Simulation summary

## Mg2O4Si (No. 139), 10 GPa
DFT (PBE) results
atomic volume: 8.9 Å³/atom
lab value: Mg2O4Si (Pnma) at ambient pressure: volume = 10.37 Å³/atom (diffraction)

## Mg2O8Ti3 (No. 186), uniaxial strain ε = -1.5% along [0001]
DFT (PBEsol) results
atomic volume: 10.8 Å³/atom

## BaO6Pb2Sr (No. 65)
SevenNet-0 (machine-learned potential) results
atomic volume: 16.0 Å³/atom

## NaYBi (I4/mmm), -3% biaxial strain in the (001) plane
revPBE results
atomic volume: 29.1 Å³/atom